DFT results

formula	symmetry	theory	result	observed
MgGeAs2	I-42d	r²SCAN	relative energy of the α-NaFeO2-type phase 257 meV/atom	-
tetragonal perovskite NaTaO3	-	r²SCAN	volume 11.9 Å3/atom	NaTaO3 (Pnma): volume = 11.74 Å³/atom (diffraction)